formula  space group  case  observed  method  result
Ba4Zn3HgAs4  P1  -  -  r2SCAN  lowest q = 0 optical phonon frequency ν_opt (minus sign if imaginary) 42.31 cm^-1
trigonal SrBeSbH  P3m1  -  -  r2SCAN+D4  lowest q = 0 optical phonon frequency ν_opt (minus sign if imaginary) 123.8 cm^-1; average electronic part of the relative permittivity 8.569; static refractive index n(0) averaged over directions 2.927; birefringence Δn (n_e − n_o) -0.328
rhombohedral RbInO2  R-3m  on the lattice of KInO2  -  r2SCAN  lowest q = 0 optical phonon frequency ν_opt (minus sign if imaginary) 99.14 cm^-1; average electronic part of the relative permittivity 3.758; static refractive index n(0) averaged over directions 1.939; birefringence Δn (n_e − n_o) -0.129
tetragonal SrMg2Cu2  I4/mmm  -  -  r2SCAN  lowest q = 0 optical phonon frequency ν_opt (minus sign if imaginary) 106.0 cm^-1
trigonal CdZn2Se2Te  P3m1  -  -  PET-OMat-S (machine-learned potential)  lowest q = 0 optical phonon frequency ν_opt (minus sign if imaginary) 34.49 cm^-1
rhombohedral Pb3SnSTe3  R3m  +2% uniaxial strain along [0001], other dimensions held  -  PET-OMAD-S (machine-learned potential)  lowest q = 0 optical phonon frequency ν_opt (minus sign if imaginary) 28.59 cm^-1
zircon-type ScVO4  I41/amd  -  -  MACE-MPA-0 (machine-learned potential)  lowest q = 0 optical phonon frequency ν_opt (minus sign if imaginary) 113.9 cm^-1
tetragonal MgZrZn  P4/nmm  -  -  HSE12s  lowest q = 0 optical phonon frequency ν_opt (minus sign if imaginary) 83.26 cm^-1
trigonal AgAlSe2  P3m1  +0.75% uniaxial strain along [1-100]  -  CHGNet 0.3.0 (machine-learned potential)  lowest q = 0 optical phonon frequency ν_opt (minus sign if imaginary) 35.82 cm^-1
monoclinic GeO2  P21/c  -  GeO2 (P42/mnm): electronic permittivity = 4.1 (in the basal plane); GeO2 (amorphous): refractive index = 1.607 (at 589 nm)  r2SCAN  lowest q = 0 optical phonon frequency ν_opt (minus sign if imaginary) 31.91 cm^-1; average electronic part of the relative permittivity 2.740; static refractive index n(0) averaged over directions 1.655
triclinic GaPOS3  P1  -  -  MACE-MPA-0 (machine-learned potential)  lowest q = 0 optical phonon frequency ν_opt (minus sign if imaginary) 72.67 cm^-1
tetragonal HfAu4  I4/m  -  -  HSE06  lowest q = 0 optical phonon frequency ν_opt (minus sign if imaginary) 75.84 cm^-1
tetragonal Sc2CuSi2  P4/mbm  -  -  PET-OMAD-S (machine-learned potential)  lowest q = 0 optical phonon frequency ν_opt (minus sign if imaginary) 82.08 cm^-1
trigonal CdZn2S3  P3m1  at 1.5 GPa  -  HSE06  lowest q = 0 optical phonon frequency ν_opt (minus sign if imaginary) 47.04 cm^-1
Cr3Si-type Mo3Sn  -  -2% biaxial strain in the (001) plane  -  HISS  lowest q = 0 optical phonon frequency ν_opt (minus sign if imaginary) 110.2 cm^-1
trigonal Ge2SSe2Te  P3m1  on the lattice of Zr2SSe2Te  -  r2SCAN+rVV10  lowest q = 0 optical phonon frequency ν_opt (minus sign if imaginary) 17.93 cm^-1